DFT results

crystal	space group	system	expt.	method	remark	result
Al2NP	R3m, no. 160	-	-	SCAN	doubtful: it includes the strain energy of another functional's geometry	energy of formation -0.84 eV/atom
Zr2Nb3C2N3	R3m, no. 160	pressurized to 6 GPa	-	vdW-DF2	-	density of states within about 0.2 eV of the Fermi level 0.370 states/eV per atom
PtBrCl	Cc, no. 9	biaxially strained by +1.5% in the (010) plane	-	rev-vdW-DF2	-	longest distance from Br to its first shell of neighbours 2.441 Å; strain normal to the (010) plane -1.097 %
Nb2WMoSe8	Pmm2	-1.5% uniaxial strain along [001]	-	r2SCAN+D3(BJ)	-	longest distance from W to its first shell of neighbours 2.554 Å; mean transverse strain 0.296 %
SrPd2As2	I4/mmm, no. 139	pressurized to 8 GPa	-	PBEsol	-	density of states within about 0.2 eV of the Fermi level 0.344 states/eV per atom
HoV4B	P6/mmm, no. 191	-	-	PBE	-	energy of formation -0.01 eV/atom
Ca2SnZrO6	Fm-3m, no. 225	-	-	PBEsol	doubtful	volume 13.3 Å³/atom
Ru4GeSi3	R3, no. 146	-	-	PET-OMat-S (machine-learned potential)	without LO-TO splitting	top optical phonon 421 cm-1
C7Si5	C2	-	-	PBEsol	-	transverse speed of sound in a polycrystal 7.402 km/s; elastic Debye temperature 1140 K
Mn2NiPdSb2	R3m, no. 160	-	-	PBEsol	-	volume 17.8 Å³/atom
B2 cobalt aluminide	-	uniaxial [001] strain of +2.25%, laterally clamped	-	PBEsol	-	density of states within about 0.2 eV of the Fermi level 0.434 states/eV per atom; energy relative to the unstrained cell 5.257 meV/atom; uniaxial stress, positive in tension 6.226 GPa
Hf3Mo3Sn2	R32, no. 155	biaxially strained by -2.4% in the (11-20) plane	-	r2SCAN	-	density of states within about 0.2 eV of the Fermi level 0.813 states/eV per atom; energy relative to the unstrained cell 17.07 meV/atom; mean in-plane stress, positive in tension -6.494 GPa
AuAlSe2	-	freestanding sheet, +3% equibiaxial in-plane strain	-	rSCAN	doubtful	ionization energy 5.72 eV
ZrTa4C5	C2/m, no. 12	biaxially strained by -1.2% in the (001) plane	-	PET-OMat-S (machine-learned potential)	-	energy relative to the unstrained cell 6.583 meV/atom; mean in-plane stress, positive in tension -7.705 GPa
Sc2CoFeO6	R3	-	-	RPBE	-	net moment 0.10 μB/atom
HfTi3O8	Cmmm, no. 65	+1.5% (010) biaxial strain, out-of-plane dimension fixed	-	GFN1-xTB (tight binding)	-	calculated band gap 1.46 eV
CdZn2S3	P3m1, no. 156	-	-	HSE06@PBE	-	calculated smallest direct gap 2.559 eV
Sn2Hg2Se3Te	Pmmm, no. 47	-	-	PBE	-	volume 27.3 Å³/atom
Cs2Tl2Br3Cl3	Fmm2, no. 42	uniaxial [010] strain of +1.6%, laterally clamped	-	r2SCAN	-	calculated smallest direct gap 1.574 eV
Zn3CSe	P3m1	-	-	MACE-MPA-0 (machine-learned potential)	-	volume 15.7 Å³/atom
rhombohedral cesium germanium bromide	-	-	-	r2SCAN	-	hole mass (harmonic mean over directions) 0.172 m_e
SiSn	F-43m	-	-	WC	-	volume 26.9 Å³/atom
NbNiSi	F-43m, no. 216	-	-	LDA	without LO-TO splitting	top optical phonon 314 cm-1
wurtzite aluminum antimonide	-	biaxially strained by -1% in the (10-10) plane	unstrained AlSb (F-43m): volume = 28.86 Å³/atom (diffraction)	PBEsol	-	volume 28.7 Å³/atom